PbGdF5 in C2/c / r²SCAN shifted to the HSE06 gap / RI at 589 nm (vibration direction 40° from a) 1.73 / refractive index along the b axis at 589 nm 1.74 / refractive index at 589 nm at 43° to the c axis 1.75
Rh2ZnSn in Fm-3m / DFT (r2SCAN) / N(E_F) including spin-orbit coupling 0.52 per eV per atom
LiNi2P3O10 in P2_1/m / r²SCAN+U / mean atomic volume 10.6 Å³/atom [experiment: volume 10.55 Å³/atom (298 K, diffraction)]
Fe2BP3O12 in P63/m / r²SCAN + spin-orbit coupling / magnetocrystalline anisotropy K -0.10 MJ/m³ / magnetocrystalline anisotropy energy -0.068 meV per magnetic atom